Calculated properties

TaNbO5 (Pm), +2.4% equibiaxial strain in (001) by PET-OMat-S (machine-learned potential) -> elastic strain energy 21.39 meV atom⁻¹, direction-averaged in-plane stress σip (positive for tension) 9.818 GPa
zinc oxide (P3m1) by hybrid DFT (HSE06) -> onset energy of strong light absorption (abs. coeff. 10/μm) 3.085 eV, 589 nm reflectivity 11.90 %, real part of the complex refractive index at 589 nm 2.053, k at 589 nm 0.000, real part of the complex refractive index at 193 nm 1.887, k at 193 nm 0.331 [measured: ZnO (hexagonal, P63mc): refractive index = 2.02 (anisotropic)]
Mo2W3Ni (Amm2), under 8 GPa by HSEsol -> theoretical electronic band gap 0.00 eV
orthorhombic perovskite strontium zirconate (Pnma), +1.2% [100] uniaxial strain by optB86b-vdW -> theoretical min. direct gap 3.803 eV
Y2Hf3NbRh6 (I4mm) by PET-OMat-S (machine-learned potential) -> average volume per atom 18.4 Å³ per atom
IrGe (P63/mmc) by RPA@r2SCAN -> energy per atom referenced to the Pnma structure 69.20 meV atom⁻¹
vanadium ditelluride (P63mc), +2.25% biaxial (0001) strain at constant perpendicular cell length by rev-vdW-DF2 (remark: doubtful) -> total magnetic moment per atom 0.31 μ_B/atom
HfVS4 (P-3m1) by HISS -> total magnetic moment per atom 0.17 μ_B/atom
wurtzite lithium chloride by DFT (LDA) -> average volume per atom 18.9 Å³ per atom [measured: LiCl (Fm-3m): volume = 17.00 Å³/atom (diffraction)]
HfPtSSe3 (Pm) by QSGW -> theoretical min. direct gap 1.473 eV
ordered Zn0.5Cd0.5O2 (P21/c) by SevenNet-l3i5 (machine-learned potential) -> arithmetic mean of the Voigt and Reuss shear moduli 41.01 GPa, Hill-averaged Young's modulus 110.2 GPa, Poisson's ratio from the Hill-averaged bulk and shear moduli 0.344, aggregate compressional wave velocity VP 5.450 km s⁻¹, polycrystalline transverse sound velocity 2.661 km s⁻¹, elastic Debye temperature θD 393.7 K
GdScCu4 (Pmma) by HSE12s (remark: doubtful: it includes the strain energy of another functional's geometry) -> ΔE relative to the Pmna configuration -8.838 meV atom⁻¹